Calculated properties

TiO2-II, +1.5% (100) biaxial strain
functional: PBE
calculated band gap: 2.5 eV
expt.: TiO2 (Pbcn): band gap 3.18 eV (powder, nanostructure, valence-loss EELS and UV-VIS diffuse reflectance)

Cu3PS2Se2 [C2]
functional: HSE06+D4
calculated band gap: 1.3 eV

CoNi3 [Cmmm]
functional: PBEsol
lattice constant a: 4.893 Å
lattice constant b: 6.959 Å
lattice constant c: 2.439 Å
density: 9.398 g/cm³
mean distance to the nearest neighbour: 2.439 Å
shortest distance from Co to its first shell of neighbours: 2.439 Å

As2Te3, sheet, +1.5% uniaxial strain along a shortest lattice vector, other dimensions held
functional: PBE
electron affinity: 4.1 eV

Ba2ZrTiO6 [Amm2]
functional: LDA
remark: doubtful
hole mass (harmonic mean over directions): 1.368 m_e

PtSSe [Cm]
functional: rVV10
bulk modulus: 53 GPa

SiGe [P1], 2.5 GPa
functional: PBE
remark: without LO-TO splitting
top optical phonon: 453 cm⁻¹
expt.: Si0.5Ge0.5 (diamond-type random alloy, Fd-3m): highest zone-centre phonon 490 cm⁻¹ (film, 300 K, Raman scattering)

Mo3Cr3Si2 [R32], +1.5% axial strain in the [0001] direction
functional: CHGNet 0.3.0 (machine-learned potential)
volume: 13 Å³ per atom

HfNb2N3 [P-3m1]
functional: LDA
density of states within about 0.2 eV of the Fermi level: 0.427 states/eV per atom

γ-GaSe [R3m]
functional: r2SCAN+rVV10
calculated band gap: 1.2 eV
expt.: band gap 2.1 eV (Photoluminescence)

HfTa3NbC5 [I4mm], +0.75% (100) biaxial strain
functional: PBEsol
density of states within about 0.2 eV of the Fermi level: 0.310 states/eV per atom
energy relative to the unstrained cell: 2.583 meV/atom
mean in-plane stress, positive in tension: 4.904 GPa

TiCo2PtSi4 [Pm]
functional: PBE
shortest distance from Pt to its first shell of neighbours: 2.435 Å
longest distance from Pt to its first shell of neighbours: 2.891 Å